## Ba3O9SbSn2 (P-3m1, #164)
r2SCAN results
shear elastic modulus: 92 GPa
elastic modulus (E): 229 GPa

## GeMnO6Ti2 (R3, #146)
r2SCAN+U results
shear elastic modulus: 37 GPa
elastic modulus (E): 100 GPa

## BaLaSe2 (R-3m, #166)
PBEsol results
shear elastic modulus: 30 GPa
elastic modulus (E): 77 GPa

## As2Be3 (P-1, #2)
r2SCAN results
shear elastic modulus: 64 GPa
elastic modulus (E): 153 GPa

## Y4Ni3ZrO14 (Pmna)
r2SCAN+U results
shear elastic modulus: 109 GPa
elastic modulus (E): 275 GPa

## CoGaGe4Re2 (Pnn2, #34)
PBEsol results
shear elastic modulus: 102 GPa
elastic modulus (E): 258 GPa

## Ag3CuGe2Si2Te12Zn4 (P1, #1)
r2SCAN results
shear elastic modulus: 13 GPa
elastic modulus (E): 35 GPa

## C3Sc2Tc2 (C2/m, #12)
r2SCAN results
shear elastic modulus: 101 GPa
elastic modulus (E): 255 GPa

## LaMn2NTe2 (Pmmn, #59)
r2SCAN results
shear elastic modulus: 23 GPa
elastic modulus (E): 60 GPa

## Ga2InNi3 (P4/mmm, #123)
PBEsol results
shear elastic modulus: 54 GPa
elastic modulus (E): 146 GPa

## Ru7W (P-6m2, #187)
r2SCAN results
shear elastic modulus: 199 GPa
elastic modulus (E): 498 GPa

## Zn2Si5O12 (P212121)
r2SCAN results
shear elastic modulus: 38 GPa
elastic modulus (E): 86 GPa

## AlN5Ti4 (P3m1, #156)
r2SCAN results
shear elastic modulus: 148 GPa
elastic modulus (E): 373 GPa

## Mn2TaV (Fm-3m, #225)
r2SCAN results
shear elastic modulus: 121 GPa
elastic modulus (E): 313 GPa

## Ag3Fe3Zn2 (P4/mmm, #123)
r2SCAN results
shear elastic modulus: 37 GPa
elastic modulus (E): 101 GPa

## GeMg4Te5 (R-3m, #166)
r2SCAN+rVV10 results
shear elastic modulus: 29 GPa
elastic modulus (E): 74 GPa

## GeLi5Sn (R3m, #160)
PBEsol results
shear elastic modulus: 27 GPa
elastic modulus (E): 64 GPa

## SbTl (Fm-3m, #225)
r2SCAN results
shear elastic modulus: 15 GPa
elastic modulus (E): 40 GPa

## Ag2AuRhS4 (Pbam)
r2SCAN results
shear elastic modulus: 26 GPa
elastic modulus (E): 70 GPa

## orthorhombic-I O2Zr (Pbca, #61)
r2SCAN results
shear elastic modulus: 112 GPa
elastic modulus (E): 288 GPa
measured: O2Zr (P21/c): Young's modulus = 244 GPa (powder, compiled measurements extrapolated to zero porosity); O2Zr (monoclinic, P21/c): shear modulus = 96.3 GPa (polycrystal, 298 K)

## FeLaSi3 (I4mm, #107)
r2SCAN results
shear elastic modulus: 72 GPa
elastic modulus (E): 178 GPa

## Mg8Ni3O12 (P3_112, #151)
r2SCAN+U results
shear elastic modulus: 92 GPa
elastic modulus (E): 231 GPa

## B4ReTa (P-6m2, #187)
r2SCAN results
shear elastic modulus: 224 GPa
elastic modulus (E): 540 GPa

## GaGe3O16TaTi3 (Cmmm, #65)
r2SCAN results
shear elastic modulus: 126 GPa
elastic modulus (E): 322 GPa